Computed values

monoclinic Na6Si3OS8 (P2_1/c, monoclinic) was studied in PBE, where its mean atomic volume equals 22.9 Å3/atom. hexagonal Nd3Ni13B2 (P6/mmm, hexagonal) was studied in RPBE, where its ΔEf equals -0.36 eV per atom. cubic CeSn3 (Pm-3m, cubic) was studied in revPBE, where its elastic tensor component C33 equals 82.3 GPa, its elastic tensor component C44 equals 39.4 GPa and its elastic tensor component C66 equals 39.4 GPa. spinel zinc gallium oxide (Fd-3m, cubic) was studied in r²SCANh, where its bulk modulus K equals 205 GPa. Experimentally, it has a bulk modulus of 233 GPa (spinel). rock-salt calcium monoselenide was studied in HSE06, where its computed direct gap Eg^dir equals 4.05 eV. Measurements on it find a smallest direct gap of 4.9 eV. trigonal Rb3Sb2Br9 (P-3m1, trigonal) (r2SCAN+rVV10 optimized structure) was studied in QSGW, where its computed band gap equals 3.72 eV. Experimentally, Rb3Sb2Br9 (P-3m1) has an optical gap of 2.48 eV (at an unstated temperature). chalcopyrite CdGeAs2 (I-42d) was studied in r²SCAN0, where its lattice parameter a equals 5.947 Å and its cell parameter along the c axis equals 11.215 Å. Experimentally, CdGeAs2 (I-42d) has a = 5.943, c = 11.217 Å (chalcopyrite, 298 K). rock-salt SrTe (Fm-3m) was studied in PBE, where its modulus of elasticity in shear (isotropic) equals 20.3 GPa, its isotropic Young's modulus equals 50.4 GPa, its aggregate Poisson's ratio equals 0.241, its elastic tensor component C11 equals 75.2 GPa, its elastic tensor component C12 equals 11.1 GPa and its elastic tensor component C13 equals 11.1 GPa.